Simulation summary

According to hybrid DFT (HSE06), USi3 (No. 221) has a density of states N(E) averaged over approximately E_F ± 0.2 eV of 0.535 states/eV per atom and a ⟨v_F⟩ of 5.098 10⁵ m/s.
At the DFT (r2SCAN) level, greenockite (CdS) shows a cell volume per atom of 25 Å3/atom. Experiment gives it a volume of 25.12 Å³/atom (diffraction).
At the DFT (r2SCAN) level, Ru2Mo (No. 12) (+3% uniaxial strain along [100]) shows a density of states N(E) averaged over approximately E_F ± 0.2 eV of 0.800 states/eV per atom, a strain energy of 15.12 meV/atom and a uniaxial stress (+ tensile, − compressive) of 11.11 GPa.
At the DFT-PBEsol level, Ba2LuWO6 (I4/mmm) shows a computed energy gap of 0.0 eV.
At the HSE06+BSE level, H2Ca2O3 (No. 164) shows a median of the optical transition energies of 8.984 eV.
At the SCAN0 level, Au2C2N2TeSe (P3m1) shows a computed energy gap of 0.8 eV.
According to SevenNet-0 (machine-learned potential), Zn4S2SeTe (P4/mmm) has a ΔH_f of -0.3 eV atom⁻¹.
At the MACE-MPA-0 (machine-learned potential) level, Cu7Zn (No. 225) (remark: without LO-TO splitting) shows a highest Γ-point phonon frequency of 231 cm-1.
At the WC level, TlInCuCl2Br2 (I4mm) shows a density of states N(E) averaged over approximately E_F ± 0.4 eV of 0.442 states/eV per atom and an energy relative to the Cmcm ordering of -0.542 meV/atom.
According to DFT (r2SCAN), Co5Ni4 (I4/mmm) has a cell volume per atom of 11 Å3/atom.
According to DFT-PBEsol, PdY2Ge6 (No. 38) has a ΔH_f of -0.6 eV atom⁻¹.
At the DFT-PBEsol level, AuCd2GaS4 (I-42m) (on the lattice of AgCd2GaS4) shows a computed direct band gap of 0.278 eV.